Computed values

Compound; Symmetry; System; Theory; Remark; Result; experimental value
YTeBr; Pmmn; (001) in-plane biaxial strain of -1%; HSE06+D3; -; "length of lattice vector a 4.179 Å; b 6.018 Å; lattice parameter c 8.316 Å; mass density 4.707 g/cm³; mean NN distance 2.874 Å; shortest Y nearest-neighbour distance 2.802 Å"; -
Ti2W; I4/mmm; (001) in-plane biaxial strain of -3%; r2SCAN; -; "length of lattice vector a 3.126 Å; lattice parameter c 9.918 Å; mass density 9.578 g/cm³; mean NN distance 2.680 Å; shortest Ti nearest-neighbour distance 2.680 Å; longest center-to-vertex distance in the Ti coordination polyhedron 3.443 Å"; -
CuAgGeS2Te; Cm; (010) in-plane biaxial strain of +1.5%; r2SCAN; -; "length of lattice vector a 13.18 Å; b 3.970 Å; lattice parameter c 5.926 Å; mass density 5.164 g/cm³; mean NN distance 2.365 Å; shortest Ge nearest-neighbour distance 2.221 Å"; -
ordered Cd0.5Hg0.5S; I-42d; -; HSE06; -; "length of lattice vector a 5.900 Å; lattice parameter c 11.82 Å; mass density 6.086 g/cm³; mean NN distance 2.553 Å; average nearest-neighbor distance around Cd (CN = 4) 2.548 Å"; -
ordered Mg0.5Cd0.5Te; P-4m2; -; r2SCAN; -; "length of lattice vector a 4.612 Å; lattice parameter c 6.482 Å; mass density 4.721 g/cm³; mean NN distance 2.807 Å; shortest Cd nearest-neighbour distance 2.842 Å; longest center-to-vertex distance in the Cd coordination polyhedron 2.842 Å"; -
Sc2CuAgSn2S6; Cm; -; r2SCAN; -; "length of lattice vector a 13.52 Å; b 3.790 Å; lattice parameter c 10.15 Å; mass density 4.414 g/cm³; mean NN distance 2.440 Å; interaxial angle β in the conventional cell 91.43 °"; -
Sr3Al2O6; I4/mmm; (001) in-plane biaxial strain of +0.8%; r2SCAN; -; "length of lattice vector a 3.781 Å; lattice parameter c 20.13 Å; mass density 4.764 g/cm³; mean NN distance 2.040 Å; shortest O nearest-neighbour distance 1.791 Å; longest center-to-vertex distance in the O coordination polyhedron 1.926 Å"; -
RhBr3; C2/m; -; r2SCAN+rVV10; -; "length of lattice vector a 6.297 Å; b 10.91 Å; lattice parameter c 6.337 Å; mass density 5.502 g/cm³; mean NN distance 2.484 Å; interaxial angle β in the conventional cell 108.2 °"; a = 6.27, b = 10.85, c = 6.35 Å (cell quoted from ICSD 28245, on the paper's own axes), density 5.56 g/cm³ (monoclinic)
ordered In0.5Ga0.5N; R3m; P = 4 GPa; r2SCAN; -; "length of lattice vector a 3.331 Å; lattice parameter c 16.48 Å; mass density 6.689 g/cm³; mean NN distance 1.982 Å; shortest In nearest-neighbour distance 2.096 Å; longest center-to-vertex distance in the In coordination polyhedron 2.156 Å"; -
MgIr3; Imm2; (001) in-plane biaxial strain of -0.75%; r2SCAN; -; "length of lattice vector a 2.728 Å; b 8.736 Å; lattice parameter c 4.785 Å; mass density 17.50 g/cm³; mean NN distance 2.654 Å; shortest Mg nearest-neighbour distance 2.645 Å"; -
α-VIr; Cmmm; -; r2SCAN; -; "length of lattice vector a 5.744 Å; b 6.728 Å; lattice parameter c 2.810 Å; mass density 14.87 g/cm³; mean NN distance 2.484 Å; shortest Ir nearest-neighbour distance 2.639 Å"; a = 5.791, b = 6.756, c = 2.796 Å (diffraction, on the paper's own axes)
MgSeO4; Cmcm; -; r2SCAN; -; "length of lattice vector a 5.442 Å; b 8.194 Å; lattice parameter c 6.476 Å; mass density 3.847 g/cm³; mean NN distance 1.708 Å; d_min(Mg–any atom) 2.016 Å"; -
CaMn2O8; P-3m1; -; r2SCAN+D3(BJ); -; "length of lattice vector a 6.021 Å; mass density 2.945 g/cm³; mean NN distance 1.655 Å"; -
NiTe5; P2/m; -; r2SCAN; -; "length of lattice vector a 5.174 Å; b 4.010 Å; lattice parameter c 8.365 Å; mass density 6.665 g/cm³; mean NN distance 2.682 Å; average nearest-neighbor distance around Ni (CN = 6) 2.624 Å"; -
RbVOBr3Cl; P1; -; r2SCAN+rVV10; doubtful: two programs disagree under rVV10; "length of lattice vector a 4.364 Å; lattice parameter c 7.440 Å"; -
K2TaNbO6; Imm2; -; HSE06; -; "length of lattice vector a 5.674 Å; b 7.932 Å; lattice parameter c 5.692 Å; mass density 5.809 g/cm³; mean NN distance 2.081 Å"; -
ScZrGe2As2; P4mm; -; r2SCAN; -; "length of lattice vector a 3.697 Å; lattice parameter c 8.383 Å; mass density 6.252 g/cm³; mean NN distance 2.705 Å; average nearest-neighbor distance around Ge (CN = 8) 2.787 Å"; -
D019 Ni3Sn; -; -; r2SCAN; -; "length of lattice vector a 5.246 Å; lattice parameter c 4.206 Å; mass density 9.767 g/cm³; mean NN distance 2.539 Å; average nearest-neighbor distance around Sn (CN = 12) 2.627 Å"; a = 5.286, c = 4.243 Å (DO19 (r))
CdSn3O4; Amm2; (001) in-plane biaxial strain of +2%; r2SCAN+D3(BJ); -; "length of lattice vector a 3.945 Å; b 7.619 Å; lattice parameter c 9.227 Å; mass density 6.376 g/cm³; mean NN distance 2.183 Å; shortest Cd nearest-neighbour distance 2.233 Å"; -
V2Al; Cmcm; at 3 GPa; r2SCAN; -; "length of lattice vector a 4.228 Å; b 9.322 Å; lattice parameter c 4.139 Å; mass density 5.247 g/cm³; mean NN distance 2.543 Å; shortest V nearest-neighbour distance 2.525 Å"; -
TaCu2; I4/mmm; -; r2SCAN; -; "length of lattice vector a 2.775 Å; lattice parameter c 10.67 Å; mass density 12.46 g/cm³; mean NN distance 2.569 Å"; -
Cs2CoS2F; P-3m1; uniaxially strained by +1.5% along [0001]; r2SCAN; -; "length of lattice vector a 3.663 Å; lattice parameter c 11.52 Å; mass density 5.062 g/cm³; mean NN distance 2.645 Å; shortest F nearest-neighbour distance 2.914 Å; longest center-to-vertex distance in the F coordination polyhedron 2.914 Å"; -
LaPdSn; P-62m; -; r2SCAN; -; "length of lattice vector a 7.700 Å; lattice parameter c 4.214 Å; mass density 8.380 g/cm³; mean NN distance 2.962 Å; shortest La nearest-neighbour distance 3.132 Å; longest center-to-vertex distance in the La coordination polyhedron 3.491 Å"; -
AcKSe2; R-3m; (0001) in-plane biaxial strain of -3%; r2SCAN; -; "length of lattice vector a 4.439 Å; lattice parameter c 23.53 Å; mass density 5.261 g/cm³; mean NN distance 3.167 Å; shortest K nearest-neighbour distance 3.359 Å; longest center-to-vertex distance in the K coordination polyhedron 3.359 Å"; -
BaMn2Sn2; I4/mmm; -; r2SCAN; -; "length of lattice vector a 4.752 Å; lattice parameter c 11.77 Å; mass density 6.055 g/cm³; mean NN distance 2.964 Å; shortest Ba nearest-neighbour distance 3.675 Å; longest center-to-vertex distance in the Ba coordination polyhedron 3.782 Å"; -
N; P42/mnm; P = 2 GPa; HSE06+D3; doubtful: two programs disagree under rVV10; "length of lattice vector a 3.669 Å; shortest N nearest-neighbour distance 1.101 Å; longest center-to-vertex distance in the N coordination polyhedron 1.101 Å; ΔV/V0 -21.18 %"; -
Pt2Cu2AsPS4; Cm; at 8 GPa; r2SCAN; -; "length of lattice vector a 15.44 Å; b 3.656 Å; lattice parameter c 5.706 Å; mass density 7.745 g/cm³; mean NN distance 2.214 Å; shortest Cu nearest-neighbour distance 2.183 Å"; -
SrCO3; R3m; -; HSE06; -; "length of lattice vector a 5.138 Å; lattice parameter c 8.620 Å; mass density 3.732 g/cm³; mean NN distance 1.538 Å; shortest Sr nearest-neighbour distance 2.555 Å; longest center-to-vertex distance in the Sr coordination polyhedron 2.746 Å"; SrCO3 (Pnma): density 3.7 g/cm³ (288 to 298 K)
B4P2AsSb; R3m; -; PBEsol; -; "length of lattice vector a 3.372 Å; lattice parameter c 33.14 Å; mass density 4.607 g/cm³; mean NN distance 2.009 Å; shortest Sb nearest-neighbour distance 2.144 Å; longest center-to-vertex distance in the Sb coordination polyhedron 2.263 Å"; -
NiIr3Co4; C222; -; r2SCAN; -; "length of lattice vector a 5.199 Å; b 7.316 Å; lattice parameter c 5.171 Å; mass density 14.71 g/cm³; mean NN distance 2.553 Å"; -
B2NAs; P-4m2; -; r2SCAN; -; "length of lattice vector a 2.991 Å; lattice parameter c 4.279 Å; mass density 4.795 g/cm³; mean NN distance 1.783 Å; shortest B nearest-neighbour distance 1.719 Å; longest center-to-vertex distance in the B coordination polyhedron 1.719 Å"; -
CaY3; P-6m2; -; r2SCAN; -; "length of lattice vector a 3.685 Å; lattice parameter c 12.04 Å; mass density 3.597 g/cm³; mean NN distance 3.569 Å; d_min(Y–any atom) 3.530 Å"; -